Calculated properties

* Al1 O4 Pt1 (space group Cmmm): SevenNet-l3i5 (machine-learned potential) (remark: without LO-TO splitting) ω_max(Γ) 714 cm^-1
* Cs1 H1 Ni1 (space group Cmcm), on the lattice of FrNiH: DFT-HSE06 (remark: doubtful) calculated smallest direct gap 0.580 eV
* Ge1 La1 Se1 Y1 (space group R3m): OFR2 calculated electronic band gap 0.00 eV
* SrAg2Se2 (space group P-3m1): DFT-r2SCAN volume per atom 24.8 Å^3/atom
* Cd1 Cu2 Pb1 S2 Se2 (space group C2): optB88-vdW near-Fermi-level density of states (DOS, window half-width ≈ 0.2 eV) 0.259 states/eV per atom
* 2H-YCuO2 (space group P63/mmc): DFT-r2SCAN (remark: without LO-TO splitting) ω_max(Γ) 733 cm^-1
* ZnSiF6 (zinc fluorosilicate) (space group R-3): DFT-PBEsol formation energy -2.86 eV atom⁻¹
* In3AlP4 (space group R3m): DFT-PBEsol volume per atom 24.1 Å^3/atom
* Mo1 P2 V1 (space group Imm2): TM calculated electronic band gap 0.00 eV
* As2 Ba2 Ca2 O1 (space group I4/mmm): WC electron band mass 0.16 m0
* antiperovskite Ca3AuN, -2.4% uniaxial strain along [001]: DFT-HSE06 volume per atom 22.3 Å^3/atom [lab value: unstrained Ca3AuN (Pm-3m): volume = 22.42 Å³/atom (diffraction)]
* B2 Ba1 Rh3 (space group P6/mmm): r2SCAN+SOC volume per atom 14.1 Å^3/atom
* GaTaO4 (gallium tantalate) (space group F-43m): PET-OMAD-S (machine-learned potential) (remark: without LO-TO splitting) ω_max(Γ) 1039 cm^-1
* ScZrAg4Ga2 (space group P-6m2): DFT-PBEsol (remark: without LO-TO splitting) ω_max(Γ) 212 cm^-1
* Al1 Ga1 In2 Se6 (space group P1): DFT-PBEsol lowest Γ-point phonon frequency excluding acoustic modes (imaginary reported as negative) 40.14 cm^-1
* Ca1 O2 S2 Sr3 (space group P4/mmm): MACE-MPA-0 (machine-learned potential) formation energy -2.27 eV atom⁻¹